Compound & Symmetry & Case & Functional & Remark & Result & lab value \\
\hline
Al$_2$Mg$_3$O$_6$ & R3m & - & r2SCAN+D4 & - & calculated lowest direct band-gap energy E$_{dir}$ 4.461 eV & - \\
ZrPbO$_2$Se & P4/mmm & - & r2SCAN+rVV10 & - & calculated lowest direct band-gap energy E$_{dir}$ 1.365 eV & - \\
tetragonal TiBaO$_3$ & - & (100) biaxial strain, ε = -1.5% & GW (G0W0 from LDA) & - & calculated lowest direct band-gap energy E$_{dir}$ 3.676 eV & unstrained TiBaO3 (tetragonal, P4mm): smallest direct gap = 3.05 eV (single crystal, 298 K, from k^2 extrapolation, optical absorption edge) \\
K10N3Br & P-6m2 & - & DFT-PBEsol & - & atomic volume 35.7 Å3/atom & - \\
AuGa$_2$InSb$_4$ & Pmm2 & - & PET-OMat-S (machine-learned potential) & without LO-TO splitting & highest optical phonon frequency at Γ 203 cm-1 & - \\
rock-salt BaSe & Fm-3m & - & DFT-PBEsol & - & bulk modulus B$_0$ 40 GPa & bulk modulus = 43.4 GPa \\
WZ AlAs & - & - & rSCAN & - & atomic volume 22.9 Å3/atom & AlAs (F-43m): volume = 22.67 Å³/atom (diffraction) \\
CrMoN2 & Cm & -1.2% biaxial strain in the (100) plane & DFT-PBEsol & doubtful: the cells may differ in a second way, such as a distortion that only some of them made, so their differences needn't come from the stated change & density of states N(E) averaged over approximately E$_F$ ± 0.4 eV 0.510 states/eV per atom; strain energy per atom 4.240 meV per atom & - \\
RuO4 & P-43n & at 0.5 GPa & r2SCAN+rVV10 & - & calculated band gap 2.55 eV & - \\
InGaAlAs3 & Imm2 & +1.5% biaxial strain in the (100) plane & DFT-PBE & - & distance from In to its farthest first-shell neighbor 2.667 Å; out-of-plane strain normal to (100) -0.844 % & - \\
NiPtSi$_3$ & Pnma & - & DFT-PBE & - & net magnetic moment μ 0.00 μB per atom & - \\
ordered GaTe$_{0.25}$Se$_{0.75}$ & P3m1 & - & DFT (LDA) & - & calculated band gap 0.45 eV & - \\
FeScBi$_2$O$_6$ & R3 & (11$\bar{2}$0) biaxial strain, ε = +3% & PET-OMat-S (machine-learned potential) & - & atomic volume 14.0 Å3/atom & - \\
RhCoPt2 & C2/m & -1% uniaxial strain along [001] & DFT-PBEsol & - & atomic volume 13.7 Å3/atom & - \\
ordered InGa0.5Al0.5O3 & R3 & - & SevenNet-0 (machine-learned potential) & without LO-TO splitting & highest optical phonon frequency at Γ 626 cm-1 & - \\
SnNbS$_2$Se$_2$ & P3m1 & - & DFT-PBE & doubtful: it includes the strain energy of another functional's geometry & formation energy per atom -0.42 eV per atom & - \\
Ti$_2$CaSrO$_6$ & I$\bar{4}$2m & - & DFT-HSE06 & - & calculated lowest direct band-gap energy E$_{dir}$ 3.681 eV & - \\
wurtzite GaAs & P63mc & - & GW (G0W0 from PBE) & - & calculated lowest direct band-gap energy E$_{dir}$ 0.840 eV & GaAs (sphalerite, F-43m): band gap = 1.42 eV (298 K) \\
W2Nb3 & Fmmm & - & DFT-PBEsol & - & Debye temperature Θ$_D$ from the average sound velocity 325.1 K & - \\
hcp Tc & P6$_3$/mmc & -1.2% uniaxial deformation along [1$\bar{1}$00] & WC+SOC & - & density of states N(E) averaged over approximately E$_F$ ± 0.2 eV 0.955 states/eV per atom; Fermi velocity averaged over the Fermi surface 5.167 10⁵ m/s & - \\
BaGa2 & P4/nmm & - & PET-OMAD-S (machine-learned potential) & without LO-TO splitting & highest optical phonon frequency at Γ 167 cm-1 & - \\
Ru$_2$WTi & P4/mmm & - & DFT-PBEsol & - & formation energy per atom -0.26 eV per atom & - \\
GeSn$_2$N$_4$ & Pm & - & DFT-PBEsol & - & calculated band gap 0.48 eV & - \\
Cu$_7$Ni & C2/m & (001) biaxial strain, ε = +1.2% & DFT-r2SCAN & - & density of states N(E) averaged over approximately E$_F$ ± 0.2 eV 0.358 states/eV per atom & - \\